Simulation summary

compound	symmetry	case	method	remark	result	measured
CaCo2O4	Cmcm	-	DFT-r2SCAN	-	volume 9.4 Å³ per atom	-
O<sub>10</sub>SbTaV<sub>2</sub>	P4, tetragonal	-	DFT-PBE	-	electron effective mass 1.27 electron masses	-
HfMn<sub>2</sub>O<sub>6</sub>Ti	R3, rhombohedral	+0.5% (0001) biaxial strain	DFT-PBEsol	-	magnetic moment 0.00 μB per atom	-
thallium bismuth sulfide (TlBiS<sub>2</sub>)	R-3m, rhombohedral	+1.5% (0001) biaxial strain	WC	-	energy relative to the unstrained cell 2.580 meV/atom; mean in-plane stress, positive in tension 1.082 GPa	-
HfGe4SiN8	C2/m	-	PET-OMat-S (machine-learned potential)	-	volume 10.5 Å³ per atom	-
Fe<sub>3</sub>Na<sub>2</sub>O<sub>8</sub>Ta	C2/m, monoclinic	-	PBE+U	-	largest spin moment on one atom 4.290 μB	-
AgLi<sub>3</sub>Se<sub>2</sub>	R-3m, rhombohedral	-	PET-MAD-S 1.6 (machine-learned potential)	-	formation energy -0.88 eV per atom	-
zinc metastannate (ZnSnO<sub>3</sub>)	R32, rhombohedral	under an applied pressure of 2.5 GPa	LDA+U	-	electron effective mass 0.21 electron masses	-
LaYFe2O6	P4/mmm	-	DFT-PBE	-	lattice constant a 5.413 Å; lattice constant c 3.815 Å; density 6.471 g/cm³; mean distance to the nearest neighbour 2.066 Å	-
ordered InAs<sub>0.5</sub>Sb<sub>0.5</sub>	P-4m2, tetragonal	-	DFT-PBE	-	lowest optical phonon at the zone centre (negative if imaginary) 45.02 cm⁻¹	-
In<sub>2</sub>LiRu	Fm-3m, cubic	-	DFT-PBE	-	volume 17.3 Å³ per atom	volume 16.69 Å³/atom (diffraction)
MoS<sub>3</sub>TeW	P3m1, trigonal	-1.5% (0001) biaxial strain	PBE+D3(BJ)	-	hole mass (harmonic mean over directions) 1.007 m_e; energy relative to the unstrained cell 7.324 meV/atom; mean in-plane stress, positive in tension -4.114 GPa	-
As<sub>2</sub>Br<sub>2</sub>HfTi	-	2D sheet, under an in-plane biaxial strain of +1%	LAK	doubtful	electron affinity 3.75 eV	-
GeNiPtSi	Pmn2<sub>1</sub>, orthorhombic	+0.75% (100) biaxial strain	MACE-MPA-0 (machine-learned potential)	-	volume 14.7 Å³ per atom	-
WZ gallium arsenide	-	-	PBE+D4	without LO-TO splitting	highest zone-center phonon 267 cm⁻¹	GaAs (P63mc): highest zone-centre phonon 267 cm⁻¹ (nanostructure, Raman scattering at room temperature)
delta′-dititanium nitride	-	-1.5% (001) biaxial strain	optB88-vdW	-	density of states at the Fermi level 0.374 states/eV per atom	-
CoPtNi6Si8	Pm	-	PET-OMat-S (machine-learned potential)	-	shear modulus (Hill average) 66.76 GPa; Young's modulus (Hill average) 177.1 GPa	-
CGe<sub>5</sub>Sn<sub>2</sub>	P3m1, trigonal	-	DFT-PBE	-	computed band gap 0.00 eV	-
Ge<sub>6</sub>Si<sub>5</sub>Ta	P-4m2, tetragonal	under an applied pressure of 6 GPa	DFT-PBEsol	-	density of states within about 0.4 eV of the Fermi level 0.321 states/eV per atom	-
Si2GeSn	Pmm2	-0.8% biaxial strain in the (001) plane	DFT-PBEsol	-	energy relative to the unstrained cell 1.198 meV/atom; mean in-plane stress, positive in tension -0.984 GPa	-
antiperovskite BPbSc<sub>3</sub>	-	-	BLYP	-	volume 21.3 Å³ per atom	volume 19.75 Å³/atom (diffraction)
ordered Mg<sub>0.5</sub>Zn<sub>0.5</sub>O	P-3m1, trigonal	-	DFT-r2SCAN	-	volume 9.5 Å³ per atom	-
BST50 (BaSrTi<sub>2</sub>O<sub>6</sub>)	R3m, rhombohedral	-1% (0001) biaxial strain	rigid-ion Morse (force field)	doubtful	volume 12.3 Å³ per atom	-
ordered Cd<sub>0.5</sub>Zn<sub>0.5</sub>Te	P3m1, trigonal	under an applied pressure of 6 GPa	DFT-PBEsol	-	volume 27.9 Å³ per atom	-
CuAlCr4S8	F-43m	-1% biaxial strain in the (111) plane	DFT-PBEsol	-	volume 16.7 Å³ per atom	-
C<sub>2</sub>SiTa	P6<sub>3</sub>mc, hexagonal	+2.4% (0001) biaxial strain	SevenNet-0 (machine-learned potential)	doubtful: it relaxed to a cell whose proportions differ from the given one's by over 8%	energy relative to the unstrained cell 8.348 meV/atom; mean in-plane stress, positive in tension 4.868 GPa	-
neodymium hafnate (Nd<sub>2</sub>Hf<sub>2</sub>O<sub>7</sub>)	Fd-3m, cubic	-	DFT-PBE	-	volume 13.9 Å³ per atom	-
molybdenum monoarsenide (MoAs)	P6<sub>3</sub>/mmc, hexagonal	-	PET-MAD-S 1.6 (machine-learned potential)	-	formation energy -0.24 eV per atom	-
C<sub>7</sub>PbSi<sub>4</sub>	P-6, hexagonal	uniaxial strain ∥ [1-100]: -1.5%	HSE06@PBE	-	computed band gap 0.71 eV	-
InGaAl2O6	R3	-	DFT-PBEsol	-	electron effective mass 0.29 electron masses	-
rock-salt HfC	Fm-3m	+1% biaxial strain in the (001) plane, other dimensions held	DFT-PBE	-	density of states within about 0.2 eV of the Fermi level 0.137 states/eV per atom; energy relative to the unstrained cell 4.610 meV/atom; mean in-plane stress, positive in tension 5.739 GPa	-
Ba<sub>2</sub>O<sub>6</sub>TiZr	Pmm2, orthorhombic	same cell size and shape as Pb<sub>2</sub>ZrTiO<sub>6</sub>	DFT-PBE	-	mean distance to the nearest neighbour 2.173 Å; mean distance from the Ba site to its first shell of neighbours 2.868 Å	-